Computed values

At the GLLB-SC level, BiSbSeTe2 (R3m) shows a calculated band gap of 0.23 eV.
At the PBE+D3(BJ) level, a 2D form of 2H-TaS2 (layer count 2) shows a workfunction of 5.93 eV. As measured, TaS2 (P63/mmc) has a work function of 5.6 eV.
According to GGA-PBE, the (010) surface of In2GaP2As (Imm2) (18.4 Å film) (remark: doubtful: it includes the strain energy of another functional's geometry) has a surface energy of 0.62 J/m2.
At the GGA-PBE level, the (010) surface of Nb2AsP (Pc) (4.8 Å film) shows a surface energy of 1.66 J/m2.
According to GGA-PBE, a 2D form of B3P2N has an ionization energy of 4.51 eV.
At the PBE+D3(BJ) level, a sheet of SnSeS (P1) (1 layer) shows an energy of cleavage of 0.34 J/m2.
At the GGA-PBE level, TaNbWC3 (No. 107) shows a DOS near EF (about ±0.2 eV) of 0.376 states/eV per atom.
At the PBE0@PBE level, a (110)-oriented ordered Sn0.25Si0.75 surface (No. 12) (H-terminated 7.7 Å slab) shows a calculated minimum direct energy gap of 3.597 eV.
According to SevenNet-0 (machine-learned potential), a neutral Cu-on-Ru antisite in RuCuAl4 (R-3m) (24-atom cell, from the pure elements) has an E_f of 0.36 eV.
According to MACE-MPA-0 (machine-learned potential), SrCaAsH (No. 47) has an E_mix (ref. Sr2AsH and Ca2AsH, both P4/mmm) of 23.90 meV per atom.
At the GFN1-xTB (tight binding) level, the Nb_W defect (next to 6 S) in WSSe (No. 187) (sublattice concentration 1/8) shows a calculated maximum gap around the Fermi energy of 1.096 eV and a calculated HOMO-LUMO energy gap ΔEHL of 0.000 eV. Experimentally, WSSe (P3m1) has an optical gap of 1.9 eV (film, 1 layer, 0 K, photoluminescence).
At the GGA-PBEsol level, Zn4Sn4SbP7 (P1) shows a formation energy per atom of -0.14 eV/atom.
According to GGA-PBEsol, In substituting for Si in Ge3Si (P-4m2) (1 in 16) has a calculated HOMO-LUMO energy gap ΔEHL of 0.000 eV.
At the HSE level, a (11-20)-oriented SrCeO3 surface (No. 156) (9.6 Å thick layer) shows an ionization energy of 5.06 eV.
According to GGA-PBEsol, Fe substituting for Ni (9-fold site) in Ni2Al5 (P63/mmc) (1 in 8) has a ΔE_sub of 0.19 eV.
According to GGA-PBEsol, the As_Si defect in Li2Si (No. 166) (sublattice concentration 1/8) has a ΔE_sub of -0.99 eV.
At the optB88-vdW level, corundum-type Rh2O3 shows a cell volume per atom of 10.9 Å³/atom.
At the GGA-PBE level, AlCu (C2/m) (remark: doubtful) shows a DOS near EF (about ±0.4 eV) of 0.336 states/eV per atom.
At the GGA-PBEsol level, Cd3SSeTe (No. 156) ((0001) biaxial strain ε∥ = -1.5%, ordered-cell indexing) shows a cell parameter a of 4.270 Å and a lattice constant c of 10.80 Å.
According to LDA, a (100)-oriented ordered Si0.5Ge0.5C surface (No. 115) (H-terminated 7.9 Å slab) has a CBM depth below vacuum of 2.82 eV.
According to GGA-PBEsol, the neutral Vac_Te defect (site 1 of 3) in a sheet of ordered Bi2Se0.5Te2.5 (supercell size: 20 atoms, reference: pure elements) has an E_f of 1.45 eV.
According to GGA-PBEsol, a (110)-oriented Heusler MnCo2Si surface (3.9 Å thick layer) has an average nearest-neighbor distance of 2.343 Å, a film thickness t from the outermost nuclear positions of 2.302 Å and a min. internuclear distance of 2.328 Å.
According to GGA-PBE, a (010)-oriented NbW2Mo2 surface (No. 8) (6.8 Å thick layer) has a surface energy of 3.03 J/m2.
According to GGA-PBEsol, Ca2InN (No. 63) (remark: doubtful: differences from other cells or methods may come from unequal k-meshes, smearings or other settings) has an isotropic shear modulus μ (Hill approximation) of 33.99 GPa, a Young's modulus E in the Hill approximation of 82.70 GPa, a Poisson's ratio (Voigt–Reuss–Hill average) of 0.217, a longitudinal wave velocity of the polycrystalline aggregate of 4.805 km/s, an aggregate shear-wave velocity VS of 2.890 km/s and an elastic Debye temperature θD of 343.2 K.
According to LDA, a (100)-oriented ordered CdS0.6Se0.4 surface (No. 119) (8.4 Å thick layer) (remark: doubtful: it includes the strain energy of another functional's geometry) has a surface energy of 0.51 J/m2.
According to HSE06@PBE, a (001) surface slab of GeO2 (thickness ~7 Å, Sn replacing the outermost Ge atoms) has a CBM depth below vacuum of 5.21 eV.
According to RPBE, ordered Ta0.5Nb0.5N (No. 8) has a calculated maximum gap around the Fermi energy of 0.519 eV and a calculated HOMO-LUMO energy gap ΔEHL of 0.519 eV.
At the LDA level, a neutral Sb vacancy in a sheet of SnBiSbS4 (28-atom cell) shows a calculated HOMO-LUMO energy gap ΔEHL of 0.000 eV.
At the PET-OMat-S (machine-learned potential) level, the neutral B_i defect in WC-type MoC (supercell size: 36 atoms, reference: pure elements) shows an E_f of 1.10 eV.
According to r²SCAN+SOC, a (101)-oriented TiSb2 surface (No. 140) (4.3 Å thick layer) (remark: doubtful: it includes the strain energy of another functional's geometry) has a surface energy of 0.87 J/m2.
At the LDA level, a 2D form of CoSnCl6 (No. 146) (layer count 2) shows a workfunction of 6.44 eV.
At the r²SCAN+D3(BJ) level, WMoS2Se2 (No. 156) shows a cell parameter a of 3.234 Å and a lattice constant c of 25.38 Å.